Calculated properties

At the r2SCAN meta-GGA level, SrB2S4 (space group P4/nbm) shows a volume of 19.6 Å^3/atom. Experiment gives SrB2S4 (R-3) a volume of 21.93 Å³/atom (diffraction).